Computed values

Within HSE06@PBE, a 2D sheet of AlCl₃ (aluminum chloride) is found to have a computed energy band gap of 7.0 eV.

The (111) surface of vacancy-ordered double perovskite Rb2TiCl6 (Fm-3m) (17.7 Å film) was studied in SCAN, where its EA equals 4.5 eV.

A neutral Te-on-Ge antisite in a sheet of GeSb2Te4 (28-atom cell) was studied in HSE06@PBE, where its computed widest band gap in the vicinity of the Fermi level equals 0.625 eV and its computed HOMO-LUMO gap equals 0.625 eV.

A neutral Sb self-interstitial (Sbᵢ) in monoclinic SnGe₂Sb₂Te₆ (Cm) (33-atom cell) was studied in rVV10, where its maximum host-atom displacement equals 0.556 angstrom.

Within DFT-PBE, the (100) surface of WMo (Cmmm) (6.4 Å film) is found to have a work function of 4.0 eV.

a L12 Mg₃Sn(111) slab (7.7 Å film) was studied in DFT-PBEsol, where its mean nearest-neighbour distance equals 3.119 angstrom, its separation of the film's two opposite outermost atomic planes equals 5.199 angstrom and its shortest interatomic distance equals 3.112 angstrom.

A neutral Mo monovacancy (VMo) (site 2 of 2) in trigonal WMoN₂ (tungsten molybdenum nitride) (P3m1) (32-atom cell) was studied in DFT-PBEsol, where its D(E) averaged from about 0.4 eV below to about 0.4 eV above EF equals 0.350 states/eV per atom.

Within rVV10, a 2D sheet of tetragonal SnPb₃O₄ (tin lead oxide) (I4mm) (3 layers) (remark: doubtful) is found to have an IP of 3.2 eV.

In the lab, WS2 (R3m) shows an electron affinity of 3.62 eV (film, 1 layer, inverse photoemission with UPS). A 2D sheet of hexagonal WS₂ (tungsten sulfide) (P6₃/mmc) (4 layers) was studied in PBE0@PBE, where its EA equals 3.5 eV.

Experiment gives MgSiO3 (enstatite, Pbca) a band gap of 8.8 eV (300 K, normal-incidence specular reflectance). Within PBE+D3, ilmenite-type MgSiO₃ is found to have a computed minimum direct band gap of 5.910 eV.

Within DFT (LDA), Au substituting for Ni in CaMgNi4 (F-43m) (1 in 16) is found to have a D(E) averaged from about 0.4 eV below to about 0.4 eV above EF of 0.867 states/eV per atom.

Experimentally, VPt3 (phase not stated) has an ordered moment of 1 μB (for V, 1.7 K, atomically ordered). Cu3Au-type VPt₃ was studied in DFT-r2SCAN, where its D(E) averaged from about 0.4 eV below to about 0.4 eV above EF equals 0.853 states/eV per atom, its spin polarization around the Fermi energy equals 61.72 % and its largest single-site spin moment (m_max) equals 1.713 Bohr magnetons.

A 2D sheet of trigonal YMoSe₃ (yttrium molybdenum selenide) (P3m1) (1 layer) was studied in PBE+D3(BJ), where its D(E) averaged from about 0.2 eV below to about 0.2 eV above EF equals 0.458 states/eV per atom, its spin polarization around the Fermi energy equals 7.18 % and its largest single-site spin moment (m_max) equals 0.982 Bohr magnetons.

Within DFT-r2SCAN, Sn substituting for Zr (SnZr) in tetragonal Zr₂N (zirconium nitride) (P4₂/mnm) (1 in 16) is found to have a D(E) averaged from about 0.4 eV below to about 0.4 eV above EF of 0.469 states/eV per atom.

Experimentally, Cu2CdSnS4 (I-42m) has a = 5.586, c = 10.834 Å (stannite, 300 K). Within DFT-PBEsol, černýite (Cu₂CdSnS₄) is found to have a unit cell dimension a of 5.536 angstrom and a c of 10.84 angstrom.

Within revPBE, GeCSi6O16 (P-4) (remark: doubtful: it includes the strain energy of another functional's geometry) is found to have a heat of formation of -2.2 eV per atom.

Within DFT-PBE, trigonal Ru-Ir-Co compound RuIrCo (P3m1) is found to have a D(E) averaged from about 0.2 eV below to about 0.2 eV above EF of 1.192 states/eV per atom, a Fermi velocity averaged over the Fermi surface of 4.151 10⁵ m/s, a spin polarization around the Fermi energy of -7.04 % and a largest single-site spin moment (m_max) of 1.244 Bohr magnetons.

Hg2ZnTe3 (C2) was studied in HSE06@PBE (remark: doubtful: the step to a band edge, which was taken from another method's bands, may not hold here), where its computed energy band gap equals 1.1 eV.

orthorhombic WO₂Br₂ (Pmma) was studied in HSE06@PBE, where its computed minimum direct band gap equals 1.951 eV.

orthorhombic HfTaNbC₃ (hafnium tantalum niobium carbide) (Imm2) was studied in DFT-PBEsol, where its heat of formation equals -0.8 eV per atom.

A neutral V interstitial in LuAgV4O12 (P-1) (36-atom cell, from the pure elements) was studied in DFT-PBEsol, where its E_form equals -0.2 eV.

Within PET-OMAD-S+D3(BJ) (machine-learned potential), Pb substituting for Li (PbLi) (site 1 of 2) in rhombohedral Li₂NbBiO₆ (lithium niobium bismuth oxide) (R3) (1 in 14) is found to have an energy of substitution of 0.9 eV.

Within DFT-r2SCAN, the (100) surface of RuC2 (Pmmn) (6.4 Å film) is found to have a surface energy of 3.2 J/m^2.

Within DFT-r2SCAN, a sheet of MoSTe (remark: doubtful) is found to have an IP of 6.0 eV.

Experiment gives bulk GaP (F-43m) a band gap of 2.26 eV (300 K). Within HSE06@PBE, the (110) surface of zinc-blende GaP (F-43m) (11.5 Å film) is found to have a computed energy band gap of 1.8 eV.

Within DFT-PBE, the (101̄1) facet of rhombohedral Mo₂N (molybdenum nitride) (R3̄m) (4.9 Å film) is found to have a D(E) averaged from about 0.2 eV below to about 0.2 eV above EF of 0.680 states/eV per atom.

Within DFT-PBEsol, a tetragonal V₂CN(110) slab (P4/mmm) (4.1 Å film) is found to have a D(E) averaged from about 0.2 eV below to about 0.2 eV above EF of 1.030 states/eV per atom.

a trigonal Te(0001) slab (6.0 Å film) was studied in DFT (LDA), where its surface energy equals 0.3 J/m^2.

Within DFT-PBEsol, N substituting for O (site 2 of 3) in BaSrHf2O6 (Cmmm) (8.33% N) is found to have a unit cell dimension a of 8.181 angstrom, a unit cell dimension b of 8.339 angstrom, a c of 4.145 angstrom, an average distance from the impurity site to the 2 nearest atoms of 2.131 angstrom and a volumetric strain based on volume per atom of 1.015 %.

A neutral vanadium-on-Mn antisite in B2 VMn (32-atom cell) was studied in DFT-PBEsol (remark: doubtful: the average over energy may be far from the value at the Fermi level itself, and can even change the other way), where its D(E) averaged from about 0.4 eV below to about 0.4 eV above EF equals 0.545 states/eV per atom.

Within PW91, beta-TaNO (remark: doubtful: it includes the strain energy of another functional's geometry) is found to have a heat of formation of -2.0 eV per atom.

Ga substituting for Sn (GaSn) (next to 4 Ge) in trigonal Sn₂SiGe₃ (P3m1) (1 in 8) was studied in DFT-PBE, where its energy of substitution equals -0.1 eV.